Formula  Space group  System  Theory  Volume [Å³ per atom]  experiment
B2 ScCu  Pm-3m  -  optB88-vdW  17.0  volume = 17.26 Å³/atom (diffraction)
tetragonal rutile SnO2  -  ε_biax = +1.5% in the (001) plane  GGA-PBE  12.9  unstrained SnO2 (P42/mnm): volume = 11.91 Å³/atom (diffraction)